gray tin (Sn) | r2SCAN | bulk modulus: 43 GPa; vs experimental value: bulk modulus 43 GPa (diamond cubic (alpha))
hR24-WB3 | r2SCAN | volume: 9.1 Å³/atom
Ca5P8 [C2/m] | r²SCAN+rVV10 | shear modulus: 43 GPa | Young's modulus: 103 GPa
FeAlTiO5 [Cmc2_1] | r2SCAN | volume: 10.8 Å³/atom
B2 HfCo [Pm-3m], (221) surface | r2SCAN | work function: 3.55 eV
ZnCoF6 [R-3] | r2SCAN | bulk modulus: 30 GPa
α2-Ti3Ga | PBEsol+DMFT at 600 K with a fixed double counting, paramagnetic | paramagnet's gap by DMFT: 0.0 eV | mass enhancement by DMFT: 1.25 | electronic heat capacity coefficient γ by DMFT, per formula unit: 8.8 mJ/(mol K²) | largest instantaneous local moment along one axis by DMFT: 1.67 μB | paramagnet's largest lasting local moment along one axis by DMFT: 0.16 μB
Ti3SiC2 [P6_3/mmc] | r2SCAN | formation energy: -0.93 eV/atom